Computed values

r²SCAN run on Sn₂SSe in P4/mmm finished: ρ_calc = 5.579 g/cm^3, mean nearest-neighbour (NN) spacing = 2.960 Å, unit-cell edge length a = 4.185 Å, c-axis length = 5.921 Å, average nearest-neighbor distance at the 6-coordinate Sn site = 2.960 Å
PET-OMAD-S (machine-learned potential) run on Mg₃Lu₄Ga in P4/mmm finished: elastic stiffness constant C44 = 49.35 GPa, Poisson's ratio from the Hill-averaged bulk and shear moduli = 0.293, polycrystalline longitudinal sound velocity = 3.390 km/s, polycrystalline transverse sound velocity = 1.835 km/s, Debye temperature from elastic constants = 212.9 K
HSE run on RhSn₂ in Cmce, under uniaxial strain of -1% in the [100] direction (remark: doubtful: the average over energy may be far from the value at the Fermi level itself, and can even change the other way) finished: density of states within about 0.4 eV of the Fermi energy = 0.292 states/eV per atom
r²SCAN run on Cu2CrGeSe4 in I-42m, on the lattice of Cu2CrSiSe4 finished: mean nearest-neighbour (NN) spacing = 2.395 Å, average nearest-neighbor distance at the 4-coordinate Ge site = 2.377 Å
HSE06+D3(BJ) run on V₂Se₅ in Pmmn finished: calculated band gap = 0.87 eV
GGA-PBEsol run on zirconium orthosilicate in I4₁/amd finished: Hill shear modulus = 101.6 GPa, Hill Young's modulus E_H = 264.3 GPa, elastic stiffness constant C11 = 406.2 GPa, elastic stiffness constant C12 = 68.08 GPa, elastic stiffness constant C13 = 149.7 GPa [experiment: shear modulus 109.3 GPa (single crystal, 295 K, Voigt-Reuss-Hill average of measured adiabatic elastic constants), Young's modulus 195 GPa (zircon, 298 K), C11 424.4 GPa (zircon), C12 75.3 GPa (zircon, 293 K, resonant ultrasound spectroscopy), C13 149.5 GPa (ultrasonic pulse superposition and phase comparison)]
r²SCAN run on Sn2ZnBi2 in I4/mmm finished: density of states within about 0.2 eV of the Fermi energy = 0.495 states/eV per atom
r²SCAN run on Zr₅Se₆Te₄ in P3̄m1 finished: density of states within about 0.4 eV of the Fermi energy = 0.230 states/eV per atom
GGA-PBEsol run on Pb2Cd2SnSe5 in R-3m, R-3m order with 25% unlike pairs (remark: doubtful: the gap is so narrow that the bands may be inverted) finished: effective mass of electrons = 0.17 m₀
WC run on Sr2Zn4GeSi3 in P-4m2, +1% biaxial strain in the (001) plane finished: density of states within about 0.2 eV of the Fermi energy = 0.201 states/eV per atom, strain energy per atom = 1.696 meV/atom, average in-plane stress (tensile positive) = 1.388 GPa
GGA-PBEsol run on V₅Ru₄Co in P4/mmm, -2.25% (001) biaxial strain finished: density of states within about 0.2 eV of the Fermi energy = 1.428 states/eV per atom, spin polarization near the Fermi level = 5.72 %, highest spin moment of any atom = 1.259 μB, strain energy per atom = 11.13 meV/atom, average in-plane stress (tensile positive) = -4.677 GPa
GGA-PBEsol run on Nb₂PtPd₃ in Pmm2 finished: density of states within about 0.2 eV of the Fermi energy = 0.609 states/eV per atom
DFT-LDA run on LaLuAl₂O₆ in P3̄m1, P = 10 GPa finished: calculated band gap = 3.50 eV
GGA-PBEsol run on Au₃Ag₄In₂ in C2/m finished: lowest q = 0 optical phonon frequency ν_opt (minus sign if imaginary) = 49.58 cm⁻¹
GGA-PBEsol run on Pb₄PtS₂Se₃ in R3m finished: volume = 24.6 Å^3/atom
HSE run on C₁₀H₁₀Br₂N₂Pd in C2/m finished: calculated band gap = 3.45 eV
HSE run on anti-ThCr2Si2-type Dy₂BiO₂, P = 2.5 GPa finished: calculated band gap = 0.00 eV [experiment: Dy2BiO2 (ThCr2Si2 type, I4/mmm) at ambient pressure: band gap 0 eV (a metal, no gap)]
revTPSS run on LiHf₂Cl₆ in P3̄1m, P = 1.5 GPa finished: density of states within about 0.2 eV of the Fermi energy = 0.761 states/eV per atom
r²SCAN run on U₃Si₂C₂ in I4/mmm (remark: doubtful) finished: heat of formation = -0.39 eV per atom
r²SCAN run on Ga₂Al₃AsSb₄ in Cm finished: volume = 27.9 Å^3/atom
GGA-PBEsol run on UNi₂Si₂ in I4/mmm finished: density of states within about 0.4 eV of the Fermi energy = 1.502 states/eV per atom, highest spin moment of any atom = 1.562 μB
HSE run on Ti₆RuRh in I4/mmm, same cell size and shape as Zr₆RuRh finished: elastic stiffness constant C33 = 85.50 GPa, elastic stiffness constant C44 = 31.26 GPa, Poisson's ratio from the Hill-averaged bulk and shear moduli = 0.172, polycrystalline longitudinal sound velocity = 4.476 km/s, polycrystalline transverse sound velocity = 2.817 km/s, Debye temperature from elastic constants = 339.7 K
BLYP+SOC run on AlB2-type CrB2 in P6/mmm, -1% biaxial strain in the (0001) plane finished: density of states within about 0.2 eV of the Fermi energy = 0.731 states/eV per atom, highest spin moment of any atom = 0.891 μB, largest orbital moment magnitude on any atom = 0.010 μB [experiment: CrB2 (P6/mmm): ordered moment 0.5 μB (for Cr, in a cycloidal order, by neutron scattering, on a very thin sample)]
GGA-PBEsol run on Ga₆AsSb₅ in Pmm2 finished: Debye temperature from elastic constants = 258.4 K